DFT results

With r2SCAN, we obtain for YScAlN3 in Imm2 (+3.6% biaxial strain in the (001) plane) an orientationally averaged effective hole mass (harmonic average) of 0.463 m_0, an E_strain of 38.55 meV per atom and an average in-plane normal stress (+ tensile, − compressive) of 14.26 GPa.

Calculations on an atomically thin sheet of stannous oxide (strained -0.5% along both in-plane axes) with PET-OMAD-S (machine-learned potential) (remark: doubtful: it relaxed to a cell whose proportions differ from the given one's by over 8%) yield an E_strain of 0.215 meV per atom and an avg. in-plane σ2D (tension > 0) of -0.214 N/m.

Calculations on K3Nb2O9Ta in Amm2 (+4.5% (100) biaxial strain) with PBEsol yield a mean atomic volume of 13.6 A^3/atom.

With optB86b-vdW, we obtain for an atomically thin sheet of GeSb2Se4 (remark: doubtful) an IP of 5.01 eV.

Calculations on F7Mn2Rb in Cmmm with PBE+U yield a cell parameter a of 6.294 angstrom, a unit-cell edge length b of 12.45 angstrom and a c-axis lattice parameter of 3.874 angstrom.

With PBEsol, we obtain for MgZnO2 in P3m1 (+3% biaxial strain in the (0001) plane, other dimensions held) a mean nearest-neighbour (NN) spacing of 2.014 angstrom, a minimum first-shell distance around Zn of 2.009 angstrom and a maximum distance from Zn to its first-shell neighbors of 2.026 angstrom.

Calculations on Br3Cs2Ge2I3 in Pmmm with PBE yield a volumetric mass density of 4.321 g/cc, a mean nearest-neighbour (NN) spacing of 3.111 angstrom, a cell parameter a of 5.614 angstrom, a unit-cell edge length b of 5.869 angstrom, a c-axis lattice parameter of 12.03 angstrom and a mean Ge-site bond distance (CN = 6) of 2.916 angstrom.

With PBEsol, we obtain for CdTe2Zn in P3m1 a theoretical bandgap of 0.71 eV.

With PBEsol, we obtain for Hg2SeTe4Zn3 in Imm2 (+3% (001) biaxial strain) an average in-plane normal stress (+ tensile, − compressive) of 1.465 GPa.

With B3LYP, we obtain for O6Si2Zr in C222 (at 3 GPa) a theoretical min. direct gap of 7.267 eV.

Calculations on Au7In3Sn2Bi3 in P3m1 with PBE yield a mean density of states in a window of roughly ±0.4 eV centred on EF of 0.425 states/eV per atom.

Calculations on AlN3P2 in Fmm2 with r2SCAN+rVV10 yield a volumetric mass density of 3.330 g/cc, a mean nearest-neighbour (NN) spacing of 1.717 angstrom, a cell parameter a of 5.105 angstrom, a unit-cell edge length b of 7.997 angstrom, a c-axis lattice parameter of 6.399 angstrom and a mean P-site bond distance (CN = 3) of 1.709 angstrom.

Calculations on anatase-type SnO2 in I41/amd with rigid-ion Morse (force field) yield a mean atomic volume of 13.2 A^3/atom. Experiment gives SnO2 (P42/mnm) a volume of 11.92 Å³/atom (diffraction).

With MACE-MPA-0+D3(BJ) (machine-learned potential), we obtain for AlGaSe3 in C2/m (remark: without LO-TO splitting) a highest phonon wavenumber at q = 0 (without LO–TO splitting) of 297 cm^-1.

Calculations on O7Sc3Ta in C2221 (-1% (001) biaxial strain) with PBE yield an orientationally averaged effective hole mass (harmonic average) of 1.967 m_0, an E_strain of 2.172 meV per atom and an average in-plane normal stress (+ tensile, − compressive) of -2.626 GPa.

Calculations on AlNi2 in P-3m1 with LDA yield a mean atomic volume of 10.8 A^3/atom.